According to DFT (r2SCAN), Ge8S2Se5Te (Pm) (-1% uniaxial strain along [100]) has a calculated lowest direct bandgap of 0.771 eV.
At the DFT (PBE) level, rhombohedral Al4C3 (R-3m) (under biaxial strain of +1.2% in the (11-20) plane) shows a c-axis length of 25.42 angstrom, a mass per unit volume of 2.879 g cm⁻³, an average nearest-neighbour interatomic distance of 1.986 angstrom, a min. Al–1NN distance of 1.945 angstrom, a longest Al–X distance (X = first-shell neighbor) of 2.212 angstrom and an εzz (z normal to the (11-20) plane) of -0.591 %. In experiments on unstrained Al4C3 (D7_1 type, R-3m), a = 3.33, c = 24.98 Å. In experiments on unstrained Al4C3 (hexagonal, R-3m), the density is 2.99 g/cm³.
At the PBE+D4 level, ordered In0.5Ga0.5S (P-6m2) shows a K0 of 37 GPa.
According to MACE-MPA-0 (machine-learned potential), SnC7 (P-43m) has a Vickers hardness (empirical model) of 18.45 GPa, a longitudinal sound velocity vl (polycrystalline) of 8.306 km s⁻¹, a polycrystalline shear wave velocity of 4.724 km s⁻¹ and a θD^el of 792.2 K.
According to DFT (r2SCAN), ordered Ba0.5Sr0.5TiO3 (Amm2) has a volume per atom of 12 Å^3/atom.
At the DFT (PBE) level, ordered In0.4Ga0.6P0.6As0.4 (Cm) (under biaxial strain of -1.5% in the (100) plane) shows a volume per atom of 24 Å^3/atom.
At the DFT (PBEsol) level, TaVN2 (P-6m2) (biaxially strained by +2% in the (0001) plane, cell otherwise fixed) shows a calculated band gap Eg of 0.0 eV.
At the DFT-LDA level, wurtzite Si0.5Ge0.5 ([1-100] axis strained by -2.25%, remaining dimensions unchanged) shows an E_strain of 6.009 meV/atom and a uniaxial normal stress (compression negative) of -4.224 GPa.
At the PET-OMat-S (machine-learned potential) level, Cd4Hg2SSe5 (P3m1) shows a K0 of 45 GPa.
At the optB86b-vdW level, TiSi (Cmmm) (+1% biaxial strain in the (010) plane, other dimensions held) shows a density of states within about 0.2 eV of the Fermi energy of 0.566 states/eV per atom, an average Fermi velocity of 4.267 10⁵ m/s, an E_strain of 2.864 meV/atom and an average in-plane normal stress (+ tensile, − compressive) of 3.282 GPa.
According to DFT (PBE), VTiCoSi2 (I-4m2) (fixed ZrTiCoSi2 cell) has a magnetic moment per atom of 0.5 Bohr magnetons per atom.
According to PBE+U, CrSbCo2O6 (Cmcm) has a largest local spin magnetic moment μ_spin of 2.700 Bohr magnetons.
According to DFT (PBE), ZrTaC2 (R-3m) (sheared by +1.2% between the [0001] and [1-100] axes) has a density of states within about 0.2 eV of the Fermi energy of 0.293 states/eV per atom, an average Fermi velocity of 7.136 10⁵ m/s, an E_strain of 1.243 meV/atom and a stress in shear of 2.722 GPa.
At the rev-vdW-DF2 level, ReSnS2Se2 (P3m1) shows a ΔEf of -0.1 eV per atom.
According to MACE-MPA-0 (machine-learned potential), rock-salt GeSe (Fm-3m) (at 4.5 GPa) has a volume per atom of 21 Å^3/atom. Measurements on GeSe (Pnma) at ambient pressure find a volume of 22.57 Å³/atom (diffraction).
At the DFT-LDA level, NbN (Fm-3m) shows a density of states within about 0.2 eV of the Fermi energy of 0.426 states/eV per atom and an average Fermi velocity of 9.103 10⁵ m/s.